When HfGeO4 [I41/a] is calculated with r2SCAN meta-GGA, the density ρ is 8.45 g/cc and the cohesive energy per atom is 6.42 eV per atom.
When orthorhombic perovskite MnNaF₃ is calculated with a study of an altermagnet's splitting in HSE06 (with r²SCAN+U+rVV10's k-mesh correction), the HSE06 mean altermagnetic band splitting is 0.002 eV.
When orthorhombic AuCd₂I₇ [I2₁2₁2₁] is calculated with DFT (PBE), the density ρ is 1.33 g/cc, the energy above the convex hull of competing phases is 27 meV per atom and the cohesive energy per atom is 1.75 eV per atom.
We ran r2SCAN meta-GGA on cubic Os₄V₃Li [Im3̄m] and found that its E_form is -0.23 eV per atom.
We ran r2SCAN meta-GGA on senarmontite (Sb₂O₃) and found that its density ρ is 5.37 g/cc, its energy above the convex hull of competing phases is -59 meV per atom and its cohesive energy per atom is 4.10 eV per atom. In the lab, it shows a density of 5.5 g/cm³ (senarmontite, specific gravity of mineral). In the lab, Sb2O3 (phase not stated) shows a cohesive energy of 4.14 eV per atom (heats of formation).
When orthorhombic YKF₄ [Cmcm] is calculated with r2SCAN meta-GGA, the E_form is -3.94 eV per atom.
We ran G₀W₀@r²SCAN on cubic TaThN₃ (start: r²SCAN) and found that its lowest direct r2SCAN+G0W0 bandgap is 0.66 eV and its lowest direct bandgap relative to the fundamental bandgap (one-shot GW from r2SCAN) is 0.00 eV.
When triclinic V₇Ti₂O₁₁ [P1] is calculated with r²SCAN+U, the maximum local moment m_max is 2.14 Bohr magnetons, the magnetic polarization J is 0.17 T and the ferromagnetic stabilization energy relative to the lowest competing magnetic order is -263 meV per magnetic atom.
When Gd3RhIr2Sn3 [P-62m] is calculated with r2SCAN meta-GGA, the shear modulus is 42 GPa and the Young's modulus (Y) is 112 GPa.
We ran DFT (PBE) on EuGe [P21/c] and found that its mean atomic volume is 26.1 Å^3/atom.
When orthorhombic TiIBr₂ [Cmcm] is calculated with r²SCAN+D4 (remark: the magnetic order is undecided), the magnetization M is 0.25 μ_B/atom.
We ran r²SCAN, harmonic on monoclinic VMgSrN₃ [P2₁] and found that its lowest Γ-point optical phonon frequency (r2SCAN, negative if imaginary) is 109 cm⁻¹, its max. phonon frequency at q = 0 (r2SCAN, without NAC) is 878 cm⁻¹, its min. cell-doubling phonon freq. (r2SCAN, imaginary as negative) is 23 cm⁻¹, its frequency of the leading phonon instability in r²SCAN (negative, 0 if no mode is unstable) is 0 cm⁻¹, its ω_max (r2SCAN) is 911 cm⁻¹ and its mean vibrational frequency from the r²SCAN functional is 388 cm⁻¹.
We ran DD-RSH-CAM with spin-orbit coupling on orthorhombic ordered ZnTe₀.₅S₀.₅ [Pmc2₁] and found that its calculated E_gap is 2.51 eV. Experimentally, ZnTe0.5S0.5 (alloy) has a band gap of 2.36 eV.
We ran a study of an altermagnet's splitting in HSE06 (with r²SCAN+U+rVV10's k-mesh correction) on monoclinic FeBr₂F [C2/c] (remark: from a coarse k-mesh) and found that its HSE06 mean altermagnetic band splitting is 0.045 eV.
When orthorhombic CrMg₂N₃ [Cmc2₁] is calculated with r2SCAN meta-GGA, the shear modulus is 41 GPa and the Young's modulus (Y) is 110 GPa.
We ran r²SCAN+U on monoclinic RuCoCl₆ [C2] and found that its density ρ is 3.14 g/cc and its energy above the convex hull of competing phases is 5 meV per atom.
We ran r²SCAN+U on Co3Mn7O16 [Pm] and found that its E_form is -1.77 eV per atom.
We ran HSEsol on monoclinic AuAgNa₄P₂ [C2/m] and found that its magnetization M is 0.00 μ_B/atom.
When K10O(O2)4 [C2/m] is calculated with DFT (PBE), the density ρ is 2.29 g/cc, the energy above the convex hull of competing phases is 5 meV per atom and the cohesive energy per atom is 2.98 eV per atom.
We ran r2SCAN meta-GGA on hexagonal BaSb₂O₆ [P6₃/mcm] and found that its mean atomic volume is 15.8 Å^3/atom. Measurements on BaSb2O6 (P-31m) find a volume of 15.59 Å³/atom (294 K, diffraction).
We ran r²SCAN+rVV10 on PdAu2I2Cl2 [P-1] and found that its mean atomic volume is 27.5 Å^3/atom.
We ran G0W0 with the Bethe-Salpeter equation (from r²SCAN) on Cs2ThCl6 [P-3m1] and found that its calculated Eg^opt (G0W0+BSE) is 6.41 eV, its lowest zero-momentum exciton energy EX (G0W0/BSE) is 6.41 eV and its calculated electron–hole binding energy counted in the optical gap E_opt is 1.50 eV.
When orthorhombic GaCsTe₂ [Immm] is calculated with r2SCAN meta-GGA, the mean atomic volume is 43.5 Å^3/atom. Experiment gives GaCsTe2 (C2/c) a volume of 38.40 Å³/atom (diffraction).
When tetragonal GaIr₅Sc₂B₂ [P4/mbm] is calculated with DFT (PBE), the E_form is -0.82 eV per atom.
We ran r²SCAN+U on FeB2O4 [P-1] and found that its density ρ is 4.14 g/cc and its energy above the convex hull of competing phases is 17 meV per atom.
We ran r²SCAN+U on orthorhombic FeNaO₂ [C222₁] and found that its density ρ is 2.86 g/cc and its energy above the convex hull of competing phases is 125 meV per atom. As measured, FeNaO2 (phase not stated) has a density of 4.05 g/cm³.
We ran r²SCAN+U on Li2Mn2O5 [C2/m] (remark: the magnetic order is undecided) and found that its magnetization M is 0.67 μ_B/atom.
When rhombohedral AgAsS₂ [R3̄m] is calculated with DFT (PBE), the magnetization M is 0.00 μ_B/atom.
When tetragonal Bi₄Y₃O₈Br₅ [P4mm] is calculated with r²SCAN+D4, the mean atomic volume is 18.9 Å^3/atom.
We ran r2SCAN meta-GGA on Heusler MnCo₂Si and found that its shear modulus is 129 GPa and its Young's modulus (Y) is 328 GPa.
When orthorhombic SrBaGeO₄ [Pnma] (start: r²SCAN) is calculated with GW (G₀W₀@r²SCAN), the calculated E_gap is 6.68 eV.
When trigonal Fe₃LuBaO₇ [P312] is calculated with r2SCAN meta-GGA, the maximum local moment m_max is 3.78 Bohr magnetons, the magnetic polarization J is 0.00 T and the ferromagnetic stabilization energy relative to the lowest competing magnetic order is -355 meV per magnetic atom.